DFT results

At the GGA-PBEsol level, AgZr2 [I4/mmm] (+1.5% biaxial strain in (001), no Poisson relaxation) (remark: without LO-TO splitting) shows a highest zone-center phonon of 196 cm⁻¹.
According to r²SCAN, TiCuAg [P3m1] (remark: without LO-TO splitting) has a highest zone-center phonon of 239 cm⁻¹.
According to PET-OMat-S (machine-learned potential), Ca3GeAs [Pm-3m] (remark: without LO-TO splitting) has a highest zone-center phonon of 302 cm⁻¹.
At the GGA-PBEsol level, Ag3Ni [P-6m2] (remark: without LO-TO splitting) shows a highest zone-center phonon of 230 cm⁻¹.
At the SevenNet-0 (machine-learned potential) level, yttrium phosphide [Fm-3m] (remark: without LO-TO splitting) shows a highest zone-center phonon of 230 cm⁻¹.
According to r²SCAN, AlB2-type scandium diboride (at a pressure of 6 GPa) (remark: without LO-TO splitting) has a highest zone-center phonon of 788 cm⁻¹.
At the PET-OMAD-S (machine-learned potential) level, GeSi2 [P3m1] (remark: without LO-TO splitting) shows a highest zone-center phonon of 481 cm⁻¹.
At the DFT-LDA level, Sb2AlP3 [I-4m2] (remark: without LO-TO splitting) shows a highest zone-center phonon of 433 cm⁻¹.
At the SevenNet-0 (machine-learned potential) level, cubic rhenium trioxide (remark: without LO-TO splitting) shows a highest zone-center phonon of 596 cm⁻¹.
According to GGA-PBEsol, cubic perovskite CsHgF3 [Pm-3m] (remark: without LO-TO splitting) has a highest zone-center phonon of 361 cm⁻¹.
At the PET-MAD-S 1.6+D3(BJ) (machine-learned potential) level, magnesium germanium nitride [R-3m] (remark: without LO-TO splitting) shows a highest zone-center phonon of 744 cm⁻¹.
At the PET-OMAD-S (machine-learned potential) level, rock-salt NaCl [Fm-3m] (remark: without LO-TO splitting) shows a highest zone-center phonon of 166 cm⁻¹. As measured, NaCl (Fm-3m) has a highest zone-centre phonon of 164 cm⁻¹ (film, far-infrared transmission).